At the SevenNet-l3i5 (machine-learned potential) level, Ga2Cs2P2O in #12 shows a ΔH_f of -0.8 eV per atom. At the PET-OMat-S (machine-learned potential) level, Zn2Ag10AsP in #139 shows a ΔH_f of 0.1 eV per atom. According to HSE06+D3(BJ), As7P in P1 (remark: doubtful: it includes the strain energy of another functional's geometry) has a ΔH_f of 0.1 eV per atom. According to GGA-PBEsol, Ga6ScY2 in #191 has a ΔH_f of -0.7 eV per atom. At the optB88-vdW level, RuCa4O6 in #167 (remark: doubtful: it includes the strain energy of another functional's geometry) shows a ΔH_f of -2.9 eV per atom. At the SevenNet-0 (machine-learned potential) level, scheelite zirconium germanate shows a ΔH_f of -2.5 eV per atom. At the GGA-PBEsol level, A15 Nb3Al in Pm-3n shows a ΔH_f of -0.2 eV per atom. Experimentally, Nb3Al (Pm-3n) has a formation enthalpy of -77 kJ/mol (powder, 298 K, Knudsen effusion vapour pressure). At the r²SCAN level, TaGdNaKO5 in #129 shows a ΔH_f of -3.0 eV per atom. According to r²SCAN, In12Os3Fe in #38 has a ΔH_f of 0.0 eV per atom. At the HSE level, YGaI4 in C2/m (remark: doubtful: it includes the strain energy of another functional's geometry) shows a ΔH_f of -1.3 eV per atom. At the HSE level, Ti6Ge2Pt in P-62m shows a ΔH_f of -0.7 eV per atom. According to MACE-MPA-0 (machine-learned potential), BiLu2O2 in #139 has a ΔH_f of -2.8 eV per atom. According to HSE, Y4Co3NiSn2 in Cm (remark: doubtful: it includes the strain energy of another functional's geometry) has a ΔH_f of -0.5 eV per atom. At the GGA-PBEsol level, Cd5S3Se2 in Imm2 shows a ΔH_f of -0.6 eV per atom. According to DFT-LDA, Co3Mo3Nb in #187 (remark: doubtful: it includes the strain energy of another functional's geometry) has a ΔH_f of -0.1 eV per atom. According to PET-OMat-S+D3(BJ) (machine-learned potential), Mg10SeSTe8 in #21 has a ΔH_f of -0.9 eV per atom.